Computed values

DFT-r2SCAN gives Al₃B₅Sb₈ (space group Pm) (remark: doubtful: it includes the strain energy of another functional's geometry) a heat of formation of 0.37 eV/atom.
r²SCAN+rVV10 predicts that platinum palladium nickel silicide (PtPd₂Ni₃Si₃) (space group Pm) (under biaxial strain of +2% in the (001) plane) has a DOS near E_F (about ±0.2 eV) of 0.238 states/eV per atom.
PBE+U gives lithium gold rhenium oxide (LiAuRe₂O₈) (space group I4̄) a computed bandgap of 1.28 eV.
RPBE gives ruthenium nickel silicide (RuNiSi₂) (space group P2₁) (remark: doubtful: it includes the strain energy of another functional's geometry) a heat of formation of -0.55 eV/atom.
rev-vdW-DF2 gives WMo₃Se₂Te₆ (space group P3m1) (ε_[0001] = -0.75%, uniaxial) a computed bandgap of 0.20 eV.
In experiments on ZrGeO4 (I41/a), the bulk modulus is 238 GPa. PBE+U+D3(BJ)-ATM predicts that ZrGeO₄ (zirconium germanate) (space group P4/nbm) has a compression modulus of 222 GPa.
DFT-PBE gives calcium strontium zirconium oxide (CaSrZr₂O₆) (space group Pmm2) an average volume per atom of 14.6 Å3/atom.
DFT-r2SCAN gives aluminum tungsten hafnium nitride (Al₂WHfN₄) (space group P3m1) a DOS near E_F (about ±0.4 eV) of 0.234 states/eV per atom.
PBE0@PBE gives SnSi11 (space group Cm) (-1.5% uniaxial strain along [001]) a computed min. direct gap of 1.713 eV.
DFT-PBE predicts that intermetallic ReAg (space group Cmmm) has a minimum optical phonon frequency ω_min at the Γ point (imaginary modes negative) of -39.60 1/cm.
PBE+D3(BJ) predicts that FeNbAs₂Cl₂ (space group P6̄m2) (under biaxial strain of +1% in the (0001) plane) has an average volume per atom of 18.0 Å3/atom.
In experiments on Ag (Fm-3m), the volume is 16.87 Å³/atom (diffraction). DFT-PBE predicts that Ag (silver) has an average volume per atom of 18.0 Å3/atom.
PET-OMat-S (machine-learned potential) gives Si2CGe (space group P3m1) (+1% biaxial strain in the (0001) plane, other dimensions held) an energy relative to the unstrained structure of 1.900 meV/atom and a mean in-plane stress σ_∥ (positive = tensile) of 1.941 GPa.
PBE+D3(BJ) predicts that tungsten rhenium sulfide (W₃ReS₈) (space group P6̄m2) has an average volume per atom of 17.3 Å3/atom.
DFT-PBEsol gives intermetallic Ru₂Ni (space group C2/m) (under biaxial strain of -0.5% in the (001) plane) a computed bandgap of 0.00 eV.
DFT-PBEsol gives intermetallic NiAg₂Al₅ (space group Pmm2) (under biaxial strain of -2.4% in the (001) plane) a DOS near E_F (about ±0.2 eV) of 0.401 states/eV per atom, an energy relative to the unstrained structure of 4.403 meV/atom and a mean in-plane stress σ_∥ (positive = tensile) of -1.400 GPa.
When Li (Im-3m) is measured, the shear modulus is 4.24 GPa. When Li (bcc, Im-3m) is measured, the Young's modulus is 11.7 GPa. PBE+D3 predicts that 9R Li (space group R-3m) has a DOS near E_F (about ±0.4 eV) of 0.459 states/eV per atom, a G_Hill of 5.93 GPa, a VRH-averaged elastic modulus E of 15.67 GPa, a C11 of 23.62 GPa, a C12 of 13.54 GPa and a C13 of 6.70 GPa.
As measured, unstrained CaO (Fm-3m) has a band gap of 7.0 eV. GW (G₀W₀@PBEsol) predicts that CaO (calcium oxide) (under biaxial strain of +3% in the (001) plane) has a computed bandgap of 5.77 eV.
DFT-PBEsol gives BaCaSb₄O₁₂ (space group P3̄1m) (under biaxial strain of +0.8% in the (0001) plane) a strain perpendicular to the (0001) plane of -0.805 %.
DFT-r2SCAN gives calcium lead titanium oxide (CaPbTi₂O₆) (space group Pmm2) (remark: doubtful) a hole conductivity effective mass (directional harmonic mean) of 1.396 m0.
DFT-PBEsol gives MoW₂GeSi₅ (space group Cm) a DOS near E_F (about ±0.2 eV) of 0.100 states/eV per atom.
DFT (LDA) predicts that indium aluminum nitride (In₃AlN₄) (space group Pm) (ε_[100] = +1%, uniaxial) has a conduction-band effective mass of 0.07 m0.
DFT-PBEsol gives LiSbS₂ (space group R3m) a hole conductivity effective mass (directional harmonic mean) of 0.281 m0.
PBE+D3(BJ) gives Al5P2As3 (space group R3m) (-1% biaxial strain in the (0001) plane) a conduction-band effective mass of 0.34 m0.